Calculations on CaIr2GaSi (P4/nmm) with DFT-r2SCAN yield a B0 of 157 GPa.

Calculations on perovskite Mn2FeSbO6 with r2SCAN+U yield a maximum local moment m_max of 4.20 μ_B, a magnetization of 0.00 T and a min(E_non-FM) − EFM of -39 meV per magnetic atom. When Mn2FeSbO6 (ilmenite-type, Fe/Sb disordered, R-3) is measured, the saturation moment per atom is 0.435 μB (ceramic, 10 K, SQUID magnetometry).

With DFT-r2SCAN, we obtain for Ta2Ga (I4/mcm) a heat of formation of -0.31 eV atom⁻¹.

With DFT-r2SCAN, we obtain for the (11-21) surface of Sc3CuAl3Si2 (P-62m) a surface formation energy of 1.37 J/m².

Calculations on half-Heusler VFeSb with DFT-r2SCAN yield a maximum local moment m_max of 1.81 μ_B, a magnetization of 0.00 T and an abs(P(EF)) of 97 %.

Calculations on Ba2InO3Br (P4/nmm) with DFT-r2SCAN yield a volume of 20.3 Å³ per atom.

With DFT-r2SCAN, we obtain for Ba2IrO4 (I4/mmm) (remark: the magnetic order is undecided) a net magnetization of 0.13 μB/atom.

Calculations on the (010) surface plane of Ca2Rh3Ga5 (Ibam) with DFT-r2SCAN yield a WF of 3.93 eV.

Calculations on InSnTe2 (R-3m) with DFT-r2SCAN yield a B0 of 44 GPa.

Calculations on ordered In0.5Al0.5O (R-3m) with DFT-r2SCAN yield a net magnetization of 0.00 μB/atom.

With r2SCAN+rVV10, we obtain for a neutral Se vacancy in Cd5SeS4 (Cmc21) (Se-rich) a defect formation enthalpy ΔHf of 2.91 eV.

With DFT-r2SCAN, we obtain for the (0001) surface plane of DyRe2 (P6_3/mmc) a r2SCAN molecular adsorption energy of CH4 of -0.24 eV.

With DFT-r2SCAN, we obtain for Y3CBi (Pm-3m) a B0 of 79 GPa.

Calculations on the (102) surface plane of MgCdZn2S4 (I-42m) with DFT-r2SCAN yield a surface formation energy of 0.54 J/m².

With HSE06+D3, we obtain for Mg(AsF6)2 (P-4m2) a net magnetization of 0.00 μB/atom.

Calculations on monoclinic Y4Al2O9 with DFT-r2SCAN yield a ρ_calc of 4.51 g/cm^3, a ΔE vs. competing phases of 20 meV/atom and a cohesive energy of the solid of 6.98 eV atom⁻¹. In the lab, it shows a density of 4.497 g/cm³ (ceramic, 99.5% dense, spark plasma sintered at 1800 C, Archimedes).